## Mo1 N2 Ta1 (P-3m1), tungsten dopant on a molybdenum site (W_Mo), 1 in 9
PBEsol results
unit-cell parameter a: 2.865 Å
c: 5.750 Å
mean dopant–neighbour distance over the 6 closest atoms: 2.169 Å
change in average atomic volume: 0.064 %

## Ge1 Pt2 (I4/mmm)
PBEsol results
density of electronic states g(E) within roughly 0.4 eV on either side of the Fermi level: 0.284 states/eV per atom

## Al1 In1 N2(100) (Pmn21), 6.6 Å film
PBEsol results
specific surface energy: 1.63 J m-2

## In2AlGaP3As (Pm)
PBE results
E_form: -0.33 eV atom⁻¹

## As1 In4 P2 Sb1(010) (Cm), 4.4 Å film
PET-OMAD-S (machine-learned potential) results
specific surface energy: 0.47 J m-2

## Ta3CrTe3Se5, sheet
PBE results
remark: doubtful
work function: 4.63 eV

## Si
r²SCAN results
cell volume per atom: 20.2 Å³ per atom
experiment: volume = 20.02 Å³/atom (298 K, diffraction)

## Bi2 Sn1 Zn1 (R3m)
r²SCAN results
density of electronic states g(E) within roughly 0.2 eV on either side of the Fermi level: 0.125 states/eV per atom

## Al6 As2 P3 Sb1 (C2)
PBE results
hole eff. mass (directional harmonic avg.): 0.305 m₀
Voigt–Reuss–Hill shear modulus: 40.74 GPa
E_Hill: 102.5 GPa
highest Γ-point phonon frequency of the simulation cell: 394.9 cm^-1
mixing enthalpy with respect to P-4m2 Al2PSb and P-4m2 Al2PAs: 4.970 meV per atom

## Th2 Zn1 (I4/mcm), cadmium dopant on a zinc site (Cd_Zn), 25% Cd
PBEsol results
density of electronic states g(E) within roughly 0.4 eV on either side of the Fermi level: 1.119 states/eV per atom

## KTiSn2O6 (Amm2)
PBE results
density of electronic states g(E) within roughly 0.4 eV on either side of the Fermi level: 0.181 states/eV per atom

## 4H-BaRuO3, zirconium dopant on a ruthenium site (Zr_Ru), 1 in 8
PBEsol results
unit-cell parameter a: 5.712 Å
c: 9.522 Å
mean dopant–neighbour distance over the 6 closest atoms: 2.081 Å
change in average atomic volume: 2.180 %

## B1 P1 S4 (I-4)
PBEsol results
density: 2.543 g/cm3
avg. NN distance rNN: 1.946 Å
unit-cell parameter a: 5.283 Å
c: 7.956 Å
mean nearest-neighbour (NN) distance of sulfur for a coordination number of 2: 1.996 Å
experiment: B1 P1 S4 (α, orthorhombic, I222): density = 1.98 g/cm³ (experimental, not X-ray)

## B1 Cs1 Na2 O3, (100) thin film, about 9 Å thick
PBE0@PBE results
ionization potential (IP): 5.74 eV

## C1 Hf1 Mo1 N1 (P3), neutral antisite molybdenum on the hafnium sublattice (Mo_Hf) (3-fold site), 36-atom cell
PBE results
density of electronic states g(E) within roughly 0.4 eV on either side of the Fermi level: 0.280 states/eV per atom

## Br2 Pb1(100) (P42/mnm), 14.1 Å film
HSE06@PBE results
remark: doubtful: the step to a band edge, which was taken from another method's bands, may not hold here
EA: 3.52 eV

## Hg1 Y1 (Pm-3m), neutral yttrium vacancy (V_Y), 32-atom cell, Y-rich
LDA results
remark: doubtful: it includes the strain energy of another functional's geometry
ΔEf: 2.15 eV

## Ge2 N2 O1(010) (Cmc21), 5.8 Å film
PBEsol results
EA: 4.82 eV

## C1 W1 Zr1 (P3m1)
PBEsol results
density of electronic states g(E) within roughly 0.2 eV on either side of the Fermi level: 0.570 states/eV per atom
mean Fermi speed: 2.092 10⁵ m/s
Voigt–Reuss–Hill shear modulus: 68.45 GPa
E_Hill: 186.9 GPa
elastic stiffness constant C11: 398.2 GPa
elastic stiffness constant C12: 157.3 GPa

## InGaSSe (P63mc)
rVV10 results
hole eff. mass (directional harmonic avg.): 0.191 m₀

## B1 P1 Ta2(11-20) (R-3m), 10.0 Å film
PBE results
work function: 4.42 eV

## Ce2S2Te (P-3m1)
PBE results
largest on-site spin moment: 0.950 μB

## Al1 Ga1 P2(11-20) (P3m1), 3.8 Å film
PBEsol results
ionization potential (IP): 5.89 eV

## Hg2 Th1(11-20) (P63/mmc), 9.7 Å film
PBEsol results
density of electronic states g(E) within roughly 0.4 eV on either side of the Fermi level: 0.948 states/eV per atom